WO2Cl2 (Cc), free-standing 2D crystal, 3 layers by r²SCAN+rVV10 => calculated VBM–CBM gap 2.48 eV [experiment: bulk WO2Cl2 (Cc): band gap = 2.8 eV (UV-vis diffuse reflectance)]
Pd2GeO6, neutral vacant O site (Va_O) (next to 3 Pd) in a sheet, 27-atom cell, from the pure elements by MACE-MPA-0 (machine-learned potential) => formation energy 2.03 eV
B2 AlY(110) surface, 10.1 Å film by LDA => DOS within ~0.2 eV of E_F 0.603 states/eV per atom
Y8RuCu2 (C2/m), (110) surface, 9.6 Å film by WC => work function φ 2.17 eV